Calculated properties

At the DFT-PBEsol level, ZnTe (F-43m) (remark: without LO-TO splitting) shows a highest-frequency Γ mode without LO–TO splitting of 182 cm^-1. Experimentally, it has a highest zone-centre phonon of 177 cm⁻¹ (zinc blende, single crystal, 300 K, off-resonance Raman).
At the DFT-PBEsol level, ordered Mg0.5Zn0.5Se (R-3m, no. 166) (+2.25% shear strain between [11-20] and [0001]) (remark: without LO-TO splitting) shows a highest-frequency Γ mode without LO–TO splitting of 270 cm^-1.
At the DFT-r2SCAN level, CuWMoAl (F-43m, no. 216) (remark: without LO-TO splitting) shows a highest-frequency Γ mode without LO–TO splitting of 298 cm^-1.
At the revPBE level, gamma-titanium monoaluminide (-1.5% biaxial strain in the (001) plane) (remark: without LO-TO splitting) shows a highest-frequency Γ mode without LO–TO splitting of 303 cm^-1.
At the DFT-PBEsol level, TiTaGe2 (Pmmm, no. 47) (remark: without LO-TO splitting) shows a highest-frequency Γ mode without LO–TO splitting of 226 cm^-1.
At the PET-OMAD-S (machine-learned potential) level, AlB2-type vanadium diboride (P6/mmm, no. 191) (-0.75% uniaxial strain along [11-20]) (remark: without LO-TO splitting) shows a highest-frequency Γ mode without LO–TO splitting of 947 cm^-1.
According to MACE-MPA-0 (machine-learned potential), NiCu (P4/mmm, no. 123) (on the lattice of IrCu) (remark: without LO-TO splitting) has a highest-frequency Γ mode without LO–TO splitting of 177 cm^-1.
At the MACE-MPA-0 (machine-learned potential) level, Ta3Ru2Al (P4/mmm) (remark: without LO-TO splitting) shows a highest-frequency Γ mode without LO–TO splitting of 225 cm^-1.
At the PET-OMAD-S (machine-learned potential) level, ZrWC2 (P-6m2, no. 187) (remark: without LO-TO splitting) shows a highest-frequency Γ mode without LO–TO splitting of 743 cm^-1.
According to PET-OMat-S (machine-learned potential), AgCu2Sn (P-6m2, no. 187) (remark: without LO-TO splitting) has a highest-frequency Γ mode without LO–TO splitting of 229 cm^-1.
According to DFT-r2SCAN, NbMo3N4 (P-6m2) (remark: without LO-TO splitting) has a highest-frequency Γ mode without LO–TO splitting of 616 cm^-1.
At the SevenNet-l3i5 (machine-learned potential) level, ZrMoN2 (P-6m2, no. 187) (remark: without LO-TO splitting) shows a highest-frequency Γ mode without LO–TO splitting of 695 cm^-1.
At the DFT-PBEsol level, 2H-carborundum (remark: without LO-TO splitting) shows a highest-frequency Γ mode without LO–TO splitting of 826 cm^-1. As measured, SiC (3C (zinc blende), F-43m) has a highest zone-centre phonon of 797.5 cm⁻¹ (292 K, FTIR reflectance).
At the PET-OMAD-S (machine-learned potential) level, GeSi3 (R3m) (remark: without LO-TO splitting) shows a highest-frequency Γ mode without LO–TO splitting of 488 cm^-1. Experiment gives Si0.75Ge0.25 (diamond-type random alloy, Fd-3m) a highest zone-centre phonon of 502 cm⁻¹ (film, 300 K, Raman scattering).
According to DFT-PBEsol, hexagonal diamond Si (P63/mmc) (remark: without LO-TO splitting) has a highest-frequency Γ mode without LO–TO splitting of 503 cm^-1. Measurements on it find a highest zone-centre phonon of 516 cm⁻¹ (4-layer polytype, powder, Raman at room temperature).
According to DFT-PBEsol, WTaAl2 (P4/mmm, no. 123) (on the lattice of TiTaAl2) (remark: without LO-TO splitting) has a highest-frequency Γ mode without LO–TO splitting of 320 cm^-1.
At the DFT-PBE level, tantalum monophosphide (I4_1md, no. 109) (remark: without LO-TO splitting) shows a highest-frequency Γ mode without LO–TO splitting of 401 cm^-1. When it is measured, the highest zone-centre phonon is 410.9 cm⁻¹ (non-centrosymmetric body-centred tetragonal (NbAs type), single crystal, 300 K, polarized micro-Raman).
At the PET-OMAD-S (machine-learned potential) level, thallium bismuth ditelluride (R-3m, no. 166) (remark: without LO-TO splitting) shows a highest-frequency Γ mode without LO–TO splitting of 113 cm^-1.
At the DFT-PBEsol level, B2PSb (R3m) (+2% biaxial strain in the (0001) plane) (remark: without LO-TO splitting) shows a highest-frequency Γ mode without LO–TO splitting of 749 cm^-1.
At the PET-MAD-S 1.6 (machine-learned potential) level, AgCuSn (R3m) (remark: without LO-TO splitting) shows a highest-frequency Γ mode without LO–TO splitting of 187 cm^-1.
According to EAM (force field), W3Ta (P4_2/mmc, no. 131) (remark: without LO-TO splitting) has a highest-frequency Γ mode without LO–TO splitting of 263 cm^-1.
According to DFT (LDA), SrCu2Se2 (I4/mmm, no. 139) (remark: without LO-TO splitting) has a highest-frequency Γ mode without LO–TO splitting of 195 cm^-1.
At the DFT-PBEsol level, rock-salt BaS (Fm-3m) (+0.8% biaxial strain in the (001) plane) (remark: without LO-TO splitting) shows a highest-frequency Γ mode without LO–TO splitting of 153 cm^-1. In the lab, unstrained BaS (Fm-3m) shows a highest zone-centre phonon of 150 cm⁻¹ (infrared reflection TO mode).
According to DFT-PBEsol, TiHfCP (P3m1, no. 156) (remark: without LO-TO splitting) has a highest-frequency Γ mode without LO–TO splitting of 555 cm^-1.
According to DFT-r2SCAN, L12 YPt3 (Pm-3m, no. 221) (+2% biaxial strain in the (001) plane, other dimensions held) (remark: without LO-TO splitting) has a highest-frequency Γ mode without LO–TO splitting of 181 cm^-1.
According to DFT-PBEsol, B1 calcium monosulfide (at 2 GPa) (remark: without LO-TO splitting) has a highest-frequency Γ mode without LO–TO splitting of 246 cm^-1. In experiments on CaS (Fm-3m) at ambient pressure, the highest zone-centre phonon is 229 cm⁻¹ (single crystal, infrared reflection).
At the DFT-PBEsol level, half-Heusler YNiBi (F-43m, no. 216) (remark: without LO-TO splitting) shows a highest-frequency Γ mode without LO–TO splitting of 186 cm^-1.
At the DFT-r2SCAN level, ScPt2Ga (Fm-3m, no. 225) (remark: without LO-TO splitting) shows a highest-frequency Γ mode without LO–TO splitting of 246 cm^-1.
At the DFT-r2SCAN level, NaLi2As (Fm-3m) (remark: without LO-TO splitting) shows a highest-frequency Γ mode without LO–TO splitting of 333 cm^-1.
According to PET-OMAD-S (machine-learned potential), BaPt2 (Fd-3m, no. 227) (remark: without LO-TO splitting) has a highest-frequency Γ mode without LO–TO splitting of 169 cm^-1.
According to DFT-PBEsol, rock-salt sodium iodide (remark: without LO-TO splitting) has a highest-frequency Γ mode without LO–TO splitting of 121 cm^-1. When NaI (Fm-3m) is measured, the highest zone-centre phonon is 115 cm⁻¹ (film, far-infrared transmission).
At the DFT (LDA) level, zinc-blende InP (F-43m) (+1% uniaxial strain along [111]) (remark: without LO-TO splitting) shows a highest-frequency Γ mode without LO–TO splitting of 308 cm^-1. Experiment gives unstrained InP (zinc blende (B3), F-43m) a highest zone-centre phonon of 306.9 cm⁻¹ (confocal micro-Raman).